Computed values

Compound, Space group, System, experiment, Method, Polycrystalline transverse sound velocity [km s⁻¹], Debye temperature derived from elastic moduli [K]
BAlAsSb, R3m, -, -, DFT (PBEsol), 3.362, 404.7
NbN, Fm-3m, -, "Debye temperature = 363 K (calorimetric, heat capacity); NbN (hexagonal epsilon-NbN, P63/mmc): transverse speed of sound = 4.91 km/s (ceramic, 300 K, ultrasonic interferometry)", DFT (PBEsol), 4.022, 612.6
RuP2, Pnnm, on the lattice of FeP2, -, r2SCAN meta-GGA, 5.194, 741.2
TaSbO5, No. 6, -, -, DFT (PBEsol), 3.210, 447.6
Al5P3As2, No. 119, -, -, PBEsol+D3(BJ), 3.803, 455.9
WO3, No. 129, -, "WO3 (phase not stated): Debye temperature = 380 K (1 to 55 K, calorimetric, heat capacity)", DFT (PBE), 3.593, 488.7
GeSiS2Se2, No. 5, "ordered, space group C2, 50% unlike pairs", -, PET-OMAD-S (machine-learned potential), 1.890, 215.1
SrHgPBr, No. 25, -, -, PBE+D3(BJ), 1.513, 162.8
Pb2ZrTiO6, No. 99, -, -, DFT (PBE), 2.114, 289.2
MgZnO2, No. 156, -, -, DFT (PBEsol), 3.183, 467.4
Al4PAs3, No. 160, -, -, DFT (PBEsol), 3.476, 409.3
GeC3O8, No. 5, -, -, DFT (PBEsol), 4.574, 723.7